Calculated properties

At the optPBE-vdW level, Zn substituting for Mg (site 1 of 2) in SrMg2Rh in R3m (1 in 16) shows an electronic DOS in a window of about ±0.4 eV centered on the Fermi energy of 0.499 states/eV per atom.
According to optB88-vdW, a Ga-on-Si substitution (GaSi) in BaSiZn in P6_3/mmc (25% Ga doping) has an electronic DOS in a window of about ±0.4 eV centered on the Fermi energy of 0.515 states/eV per atom.
At the DFT-LDA level, a neutral interstitial H atom (H_i) in ordered KSbSe0.5Te1.5 in P1 (vs. pure elements, 32 atoms/cell) (remark: doubtful: it includes the strain energy of another functional's geometry) shows an E_f of 0.8 eV.
At the HSE06 hybrid DFT level, ClF2Na(10-10) in R-3m (thickness t = 6.5 Å) shows an ionisation energy of 8.0 eV.
At the PET-OMAD-S (machine-learned potential) level, ordered Sr0.5Ca0.5AsP2 in P1 shows a K_0 of 48 GPa.
According to DFT (PBEsol), Fe5Pd in P2/m has a net magnetic moment μ of 2.2 Bohr magnetons per atom.
According to HSE06 hybrid DFT, cotunnite HfO2(010) (thickness t = 9.9 Å) has a theoretical smallest direct gap of 5.549 eV. Experimentally, bulk HfO2 (monoclinic, P21/c) has a smallest direct gap of 5.61 eV (powder, 300 K, diffuse reflectance).
At the BEEF-vdW level, an As-on-N substitution (AsN) in GeN2Ti3 in P6_3/mmc (1 out of 16) (remark: doubtful: it includes the strain energy of another functional's geometry) shows a substitution energy of 4.8 eV.
At the HSE06 hybrid DFT level, Al3Co in P6_3/mmc shows an electronic DOS in a window of about ±0.2 eV centered on the Fermi energy of 0.142 states/eV per atom.
According to r2SCAN meta-GGA, a nanosheet of BiBr6Rh has an ionisation energy of 6.7 eV.
At the HSE06 hybrid DFT level, AgSn5Sr2 in I4mm shows an electronic DOS in a window of about ±0.4 eV centered on the Fermi energy of 0.349 states/eV per atom.
According to r2SCAN meta-GGA, CuInS2(010) in Pnma (thickness t = 9.5 Å) has an ionisation energy of 5.3 eV. As measured, CuInS2 (I-42d) has an ionisation energy of 5.05 eV.
According to HSE06 hybrid DFT, a (001) film of CsAuTe (about 14 Å thick, with Na for the outermost Cs) has a theoretical VBM–CBM gap of 1.5 eV.
At the HSE06 hybrid DFT level, LaZnSi in P-6m2 shows an electronic DOS in a window of about ±0.2 eV centered on the Fermi energy of 0.520 states/eV per atom and an avg. Fermi velocity v_F of 4.503 10⁵ m/s.
According to HSE06 hybrid DFT, FeSn2Y6(10-10) in P-62m (thickness t = 13.9 Å) (remark: doubtful) has a work function φ of 3.1 eV.
According to r2SCAN meta-GGA, a neutral Si-on-In antisite defect (SiIn) in Ca3CuIn3Si2 in P31m (periodic cell with 27 atoms) has an electronic DOS in a window of about ±0.4 eV centered on the Fermi energy of 0.263 states/eV per atom.
According to r²SCAN+D3(BJ), a sheet of V2Te3 in C2/m (1 layer) has an average nearest-neighbour interatomic distance of 2.661 Å, a vertical height h between the lowest and highest atoms of 4.620 Å, a unit-cell edge length a of 3.321 Å and a lattice parameter b of 19.60 Å.
At the PET-OMat-S (machine-learned potential) level, Ag6Al6LaY2 in Fmmm shows a K_0 of 80 GPa.
According to HISS, AlC2Nb4Si(11-20) in P-6m2 (thickness t = 6.3 Å) (remark: doubtful: it includes the strain energy of another functional's geometry) has a γ_surf of 2.7 J m⁻².
According to r2SCAN meta-GGA, a neutral Nb-on-vanadium antisite defect (Nb_V) (next to 3 C and 3 N) in CN4Nb3V2 in P3m1 (periodic cell with 40 atoms) has an average outward displacement of the defect's nearest neighbors of 0.050 Å and a maximum displacement of a host atom from its unrelaxed position of 0.058 Å.
At the HISS level, a Mo-on-Nb substitution (MoNb) (site 2 of 2) in IrNb in Pmma (1 out of 12) (remark: doubtful: the cell isn't fully relaxed) shows an electronic DOS in a window of about ±0.4 eV centered on the Fermi energy of 0.316 states/eV per atom.
At the WC level, PdV5(110) in C2/m (thickness t = 11.4 Å) shows an electronic DOS in a window of about ±0.2 eV centered on the Fermi energy of 1.022 states/eV per atom.
According to r2SCAN meta-GGA, BiLiS in P2_1/m has a unit-cell edge length a of 4.635 Å, a lattice parameter b of 4.543 Å, a unit-cell parameter c of 7.089 Å, a crystallographic density D_x of 5.517 g/cm³, an average nearest-neighbour interatomic distance of 2.509 Å and a mean nearest-neighbour (NN) distance of sulfur for a coordination number of 5 of 2.513 Å.
According to AM05, YScAgZn in F-43m has an electronic DOS in a window of about ±0.2 eV centered on the Fermi energy of 0.989 states/eV per atom and an avg. Fermi velocity v_F of 3.145 10⁵ m/s.
At the DFT (PBEsol) level, FeGe2Y(11-20) in R-3m (thickness t = 6.0 Å) (remark: not the ground state) shows an average nearest-neighbour interatomic distance of 2.502 Å, a geometric slab thickness excluding atomic radii of 4.273 Å and a minimum interatomic distance of 2.379 Å.
At the MS1 level, a Pd-on-Ni substitution (PdNi) in Ni2Sc5Sn in Fmmm (1 out of 8) (remark: doubtful: it includes the strain energy of another functional's geometry) shows a substitution energy of -1.0 eV.
According to DFT (PBEsol), ordered In0.5Al0.5P0.5Sb0.5 in Cm has a mean atomic volume of 27 Å³/atom.
At the PBEsol+DMFT level, Al2Ir3Mn in P4/mmm shows a maximum long-time d-shell magnetic moment in the paramagnetic phase of 3.832 μ_B and a max. instantaneous d moment of 3.955 μ_B.
At the r²SCAN+SOC level, Ca4InPd in C2/c shows an electronic DOS in a window of about ±0.4 eV centered on the Fermi energy of 0.619 states/eV per atom.
At the TM level, Al3Ni2Rh(110) in P4/mmm (thickness t = 12.3 Å) shows a work function φ of 4.9 eV.
At the r²SCAN+SOC level, the (10-10) surface of Hf2N in P-3m1 (8.3 Å film) shows a work function φ of 3.7 eV.
At the rev-vdW-DF2 level, a neutral Se-on-Sn antisite defect (SeSn) (site 2 of 2) in Se8Sn3Ta in P-3m1 (periodic cell with 36 atoms) shows an electronic DOS in a window of about ±0.4 eV centered on the Fermi energy of 0.246 states/eV per atom.